Simulation summary

crystal; symmetry; system; theory; remark; result; observed
defect chalcopyrite CdIn2Te4; I-4; -0.8% uniaxial strain along [001]; LDA; -; average volume per atom 32.8 Å³/atom; unstrained CdIn2Te4 (I-4): volume = 34.10 Å³/atom (diffraction)
TiHfMgSrO6; F-43m; with the lattice vectors of BaMgHfTiO6; HSE06; -; computed lowest direct bandgap 2.848 eV; -
InGaAl2O6; R3; -; SevenNet-l3i5 (machine-learned potential); -; "modulus of rigidity (Hill average) 98.54 GPa; Young's modulus E in the Hill approximation 252.6 GPa; stiffness matrix element C11 367.5 GPa; stiffness matrix element C12 155.3 GPa; stiffness matrix element C13 100.7 GPa; stiffness matrix element C33 306.4 GPa"; -
Zn2SSe; P3m1; +2% uniaxial strain along [11-20]; SevenNet-0 (machine-learned potential); -; average volume per atom 22.1 Å³/atom; -
TiSe2; P4_2/nmc; at a pressure of 8 GPa; GFN1-xTB (tight binding); doubtful; average volume per atom 18.0 Å³/atom; TiSe2 (P-3m1) at ambient pressure: volume = 21.80 Å³/atom (diffraction)
TaPt2Si3; Pmc21; -; PBEsol; -; average volume per atom 15.1 Å³/atom; -
SnInPd2; P4/mmm; -; PET-OMat-S (machine-learned potential); -; lowest Γ-point phonon frequency excluding acoustic modes (imaginary reported as negative) 34.94 cm^-1; -
SnGaCuAg5; Pmm2; uniaxial ε_[100] = +1.5%, ε⊥ = 0; PBE; -; "electronic density of states near the Fermi level (within about 0.2 eV) 0.278 states/eV per atom; strain-induced change in total energy 1.497 meV per atom; uniaxial stress σ (positive in tension) 1.868 GPa"; -
ordered Mg0.75Zn0.25O; Pm-3m; [001], [110] shear strain component = +3.6%; GW (G0W0 from PBE); -; computed lowest direct bandgap 5.002 eV; -
1T-PtTe2; -; -; PBE+D3(BJ); -; "stiffness matrix element C13 47.29 GPa; stiffness matrix element C33 79.34 GPa; stiffness matrix element C44 45.27 GPa; Poisson's ratio (Hill) 0.262"; -
ordered MoS1.5Se0.5; P-3m1; ε_biax = +2% in the (0001) plane; PBE+D3(BJ); -; "cell length a 3.243 Å; c-axis length 24.32 Å; crystallographic density Dx 5.505 g/cm3; mean nearest-neighbour distance 2.436 Å; min. Mo–1NN distance 2.412 Å; longest Mo bond length in the first coordination shell 2.529 Å"; -
Ba2GeO4; I4/mmm; -; PBE; doubtful; c-axis length 13.16 Å; -
VTiGe4; F222; uniaxial strain ε = +2% along [010]; PBEsol; -; average volume per atom 15.1 Å³/atom; -
V2O5; P-1; ε_biax = +1% in the (100) plane; HSE06; -; computed lowest direct bandgap 3.206 eV; unstrained V2O5 (Pmmn): smallest direct gap = 2.3 eV (powder, diffuse reflectance)
MgLi7; P-6m2; ε_biax = +0.8% in the (0001) plane; PBEsol; -; electronic density of states near the Fermi level (within about 0.2 eV) 0.494 states/eV per atom; -
WS2; Fd-3m; -; r2SCAN; -; "Poisson's ratio (Hill) 0.233; speed of sound (longitudinal, polycrystalline) 4.490 km s⁻¹; transverse elastic wave velocity in the polycrystal 2.648 km s⁻¹; Debye temperature from elastic constants 335.8 K"; WS2 (2M (monoclinic, 1T' layers), C2/m): Debye temperature = 206.7 K (powder, calorimetric, heat capacity)
CoP; P6_3/mmc; -; LDA; -; "electronic density of states near the Fermi level (within about 0.2 eV) 0.514 states/eV per atom; average Fermi velocity 5.285 10⁵ m/s; ΔE relative to Pnma 97.68 meV per atom"; -
HfPtPd2Ge2; P2/m; -; PBE; -; electronic density of states near the Fermi level (within about 0.4 eV) 0.560 states/eV per atom; -
RhCu2Al3; Fmm2; -; PBE; -; average volume per atom 14.2 Å³/atom; -
HfSnSiO6; P2; -; PET-OMAD-S (machine-learned potential); -; average volume per atom 19.9 Å³/atom; -
Cu2NiCo; Cmmm; -; EAM (force field); without LO-TO splitting; highest phonon wavenumber at q = 0 (without LO–TO splitting) 306 cm^-1; -
Ru2SrGeO6; P4/mmm; at a pressure of 2 GPa; PBEsol; doubtful; "electronic density of states near the Fermi level (within about 0.2 eV) 0.530 states/eV per atom; maximum atom-resolved spin moment 0.812 μB"; -
Ru2Al2WTi; Imm2; -; RPBE; -; electronic density of states near the Fermi level (within about 0.2 eV) 1.218 states/eV per atom; -
Hf6CN5; P-3m1; uniaxial strain ε = +1% along [1-100]; PBEsol; -; average volume per atom 11.5 Å³/atom; -